Computed values

Formula; Space group; Case; Theory; Remark; Energy of formation [eV/atom]; experiment
AuAg2Cu3; Fmm2; -; LAK; doubtful: it includes the strain energy of another functional's geometry; 0.30; -
WReS4; Pm; -; DFT-PBEsol; doubtful: it includes the strain energy of another functional's geometry; -0.81; -
GaAl2B2N5; R3m; -; DFT-r2SCAN; -; -0.94; -
BeCu2SiC2; P-6m2; -; rev-vdW-DF2; -; 0.58; -
Ba2Pb; Pnma; -; DFT-PBE; -; -0.54; formation enthalpy -201 kJ/mol, or -0.694 eV/atom
Pd2CdAl3; Fmm2; -; DFT-PBE; doubtful: it includes the strain energy of another functional's geometry; -0.40; -
beta-Si3N4; P63/m; started as P63/m; revPBE; doubtful: it includes the strain energy of another functional's geometry; -0.84; formation enthalpy -828 kJ/mol, or -1.226 eV/atom (powder, 298.15 K, fluorine combustion calorimetry)
InYSb2N4; Pmm2; -; PW91; doubtful: it includes the strain energy of another functional's geometry; 0.03; -
cinnabar-phase HgSe; P3121; -; DFT-PBEsol; -; -0.11; HgSe (α, F-43m): formation enthalpy -60 kJ/mol (298.15 K, third-law evaluation, gas flow vapour pressure)
ZrVN2; Pmm2; -; DFT-r2SCAN; -; -1.28; -
BaPbAsI; Pmm2; -; DFT (LDA); doubtful: it includes the strain energy of another functional's geometry; -0.67; -
Ge2GaSb3Se8; C222; -; PET-OMat-S (machine-learned potential); -; -0.17; -
MnPtSe2; P-3m1; -; DFT (LDA); -; -0.10; -
NbSi3C2Ge2; P3m1; -; DFT-PBEsol; doubtful: it includes the strain energy of another functional's geometry; 0.11; -
MgAg2Cd; Fm-3m; -; r2SCAN+rVV10; doubtful: it includes the strain energy of another functional's geometry; -0.15; -
sulphohalite (Na6S2O8FCl); -; -; MS2; doubtful: it includes the strain energy of another functional's geometry; -2.02; -
beta-Fe2PO5; I41/amd; -; SCAN; doubtful: it includes the strain energy of another functional's geometry; -2.08; -
Fe2CoPt5; P4/mmm; -; r2SCAN+rVV10; doubtful: it includes the strain energy of another functional's geometry; -0.28; -
Cs4HgP2; R-3m; -; DFT (LDA); doubtful: it includes the strain energy of another functional's geometry; -0.43; -
SnGe2O6; C222; -; DFT-r2SCAN; doubtful: it includes the strain energy of another functional's geometry; -1.58; -
Ta2Te; P4/nmm; -; SCAN; doubtful: it includes the strain energy of another functional's geometry; -0.20; -
MgTiS3; P4mm; -; rev-vdW-DF2; -; -1.16; -
AlTaTe4; P-6m2; -; TPSS; doubtful: it includes the strain energy of another functional's geometry; -0.18; -
MgGeO2; P4mm; -; DFT (LDA); -; -1.99; -
SnSi2C3; P3m1; -; optB88-vdW; doubtful: it includes the strain energy of another functional's geometry; 0.22; -
MnCoNi2B4; Pm; -; SevenNet-l3i5 (machine-learned potential); -; -0.33; -
AuNi3Sn4; C2/m; -; DFT-PBE; -; -0.22; -
monoclinic HfO2; -; -; DFT-PBEsol; -; -3.63; formation enthalpy -1144.7 kJ/mol, or -3.9547 eV/atom (monoclinic, 298 K)
PtAu4; Im-3m; -; DFT-PBEsol; -; 0.47; -
GeSb2Se4; I-4m2; -; DFT-r2SCAN; doubtful: it includes the strain energy of another functional's geometry; -0.13; -
ordered ScIn0.5Ga0.5O3; R3; -; DFT-PBEsol; -; -2.68; -
Ga3Ge; P63/mmc; -; DFT-r2SCAN; -; 0.24; -